Compound	Symmetry	Case	measured	Functional	Volume per atom [Å3/atom]
MoPt	P6̄m2, no. 187	-	-	PET-OMat-S (machine-learned potential)	15.5
rock-salt SnS	Fm3̄m, no. 225	-	volume 24.39 Å³/atom (diffraction)	BLYP	27.4
MgCdTe₂	I4̄2d, no. 122	-	-	PET-OMat-S+D3(BJ) (machine-learned potential)	33.8
CuFeC₂O₆	R3̄, no. 148	-	-	PBE	9.8
In₂AuCl₃	P3̄m1, no. 164	at p = 1.5 GPa	-	PBEsol	25.2
Mg₄Zn₃O₇	C2/m, no. 12	ordered, space group C2/m, 52% unlike pairs	-	MACE-MPA-0 (machine-learned potential)	9.9
Ti7Nb2	P-6m2	-	-	PET-MAD-S 1.6 (machine-learned potential)	17.5
shandite (Ni₃Pb₂S₂)	-	(0001) biaxial strain, ε = -2%	unstrained Ni3Pb2S2 (R-3m): volume 17.51 Å³/atom (diffraction)	r2SCAN	17.5